Calculated properties

| compound | space group | system | functional | cell volume per atom [Å3/atom] | observed |
|---|---|---|---|---|---|
| hexagonal tungsten bismuth iodide WBiI | P-6m2 | - | DFT-LDA | 24.1 | - |
| TaVMo2P4 | Pmm2 | - | r2SCAN meta-GGA | 14.5 | - |
| Hf2WMoN4 | C2/m | at 4.5 GPa | DFT (PBE) | 10.7 | - |
| monoclinic AsN3Sc4 | Cm | - | PET-MAD-S 1.6 (machine-learned potential) | 17.1 | - |
| cubic strontium hydride | Fm-3m | - | AM05 | 16.7 | SrH2 (Pnma): volume 14.93 Å³/atom (293 K, diffraction) |
| tetragonal Mn-Fe-Pt compound MnFePt6 | P4/mmm | biaxially strained by +1.6% in the (100) plane | PET-OMat-S (machine-learned potential) | 15.2 | - |
| CsCl-type ruthenium monosilicide | - | - | r2SCAN meta-GGA | 12.4 | - |
| hexagonal tungsten mononitride | P63mc | - | SCAN | 11.6 | WN (P-6m2): volume 10.23 Å³/atom (diffraction) |
| tetragonal Cd-Bi compound CdBi2 | I4122 | - | PET-OMAD-S (machine-learned potential) | 33.4 | - |
| tetragonal Br2Fe2O5Sr3 | I4/mmm | - | MACE-MPA-0 (machine-learned potential) | 17.6 | volume 16.56 Å³/atom (diffraction) |
| rhombohedral As3In4P | R3m | - | PBE+D3(BJ) | 28.3 | - |
| SrGd2Pd6P6 | Immm | - | PBE+U | 17.3 | - |
| trigonal tantalum tungsten nitride TaWN2 | P3m1 | uniaxial strain ε = -2% along [0001] | PET-OMat-S (machine-learned potential) | 12.5 | - |
| monoclinic potassium tantalum niobium oxide K2TaNbO6 | Pm | - | DFT (PBEsol) | 12.7 | - |
| tetragonal lutetium tantalate | P-4m2 | P = 5 GPa | DFT (PBE) | 11.2 | LuTaO4 (P2/c) at ambient pressure: volume 11.92 Å³/atom (diffraction) |
| monoclinic Ru-Rh-Co-Al compound Ru3RhCo2Al6 | Cm | biaxially strained by -2.4% in the (001) plane | DFT (PBEsol) | 12.2 | - |